* ordered Ge₀.₂₅Si₀.₇₅ (P3m1): PBE volume 21.3 Å3/atom
* HfZr6TiN8 (P2/m), +3% uniaxial strain along [010], other dimensions held: r²SCAN average nearest-neighbor distance 2.257 angstrom, minimum first-shell distance around N 2.223 angstrom, longest N bond length in the first coordination shell 2.330 angstrom
* CsH2PO4 (P21/m), -1.5% biaxial strain in the (001) plane: revPBE+D3(BJ) (remark: doubtful) harmonic average of the effective mass of holes over crystal directions 5.896 mₑ
* KMnH3 (Pm-3m): PBEsol total magnetic moment per atom 0.79 μB per atom
* AlBNAs (Pmm2): PBEsol density 4.330 g/cm3, average nearest-neighbor distance 1.816 angstrom, unit-cell edge length a 2.714 angstrom, unit-cell edge length b 3.564 angstrom, lattice parameter c 5.024 angstrom, average nearest-neighbor distance at the 2-coordinate As site 2.168 angstrom
* Al₅B₂P₇ (Imm2): PBEsol CBM effective mass 0.34 mₑ
* CoCu intermetallic (P3m1), -0.5% (0001) biaxial strain: PBE volume 11.4 Å3/atom
* cubic PbZrO3 (Pm-3m): revTPSS CBM effective mass 0.26 mₑ
* potassium hexafluorocobaltate(III) (Fm3̄m), biaxially strained by +4.5% in the (001) plane, cell otherwise fixed: PBE total magnetic moment per atom 0.40 μB per atom
* HfGeSi₄O₁₂ (C2), pressure: 9 GPa: PBEsol volume 10.8 Å3/atom
* H₂PbCo₂As₂O₁₀ (C2/m): PET-OMat-S (machine-learned potential) volume 11.3 Å3/atom
* fcc copper: PBE volume 11.8 Å3/atom; vs experimental value: volume 11.81 Å³/atom (diffraction)
* Pt5AgCu3Al3 (P2/m): PBEsol minimum first-shell distance around Ag 2.635 angstrom, longest Ag bond length in the first coordination shell 2.787 angstrom
* Zr4C3N (R-3m): LDA+SOC average DOS within approximately ±0.2 eV of the Fermi level 0.169 states/eV per atom
* Ta2VRu3B3 (Pmma): PBE total magnetic moment per atom 0.01 μB per atom
* ordered Cd₀.₅Zn₀.₅S (P3m1), P3m1 ordering, 38% unlike pairs: PBEsol computed band gap 1.29 eV
* Ta2NbN3 (Imm2): PBE average DOS within approximately ±0.4 eV of the Fermi level 0.119 states/eV per atom
* zirconium cobalt hydride (Cmcm), applied [001]–[010] shear of +1.12%: PBE average nearest-neighbor distance 1.747 angstrom, minimum first-shell distance around Co 1.610 angstrom, longest Co bond length in the first coordination shell 1.766 angstrom
* VSnO4 (Pnc2): rSCAN max. atomic spin moment m_s 1.030 μB
* Hf₄CN₃ (Pm3̄m), pressure: 7.5 GPa: r²SCAN volume 11.5 Å3/atom
* aluminum monoselenide (I4/mcm): PBEsol (remark: without LO-TO splitting) maximum zone-center phonon frequency (no LO-TO splitting) 410 1/cm
* rock-salt ScS (Fm-3m), +2% biaxial strain in the (001) plane: PBEsol computed band gap 0.00 eV; vs experimental value: unstrained ScS (Fm-3m): band gap 0 eV (metallic, no gap)
* magnesium cadmium tin oxide MgCdSn₂O₆ (R3), -1% axial strain in the [11̄00] direction: PBEsol harmonic average of the effective mass of holes over crystal directions 2.156 mₑ, strain energy E_s 0.815 meV atom⁻¹, stress along the uniaxial loading direction (positive for tension) -2.003 GPa
* Cd₃S₂Se (P3m1), -3% (101̄0) biaxial strain: Stillinger-Weber (force field) volume 24.7 Å3/atom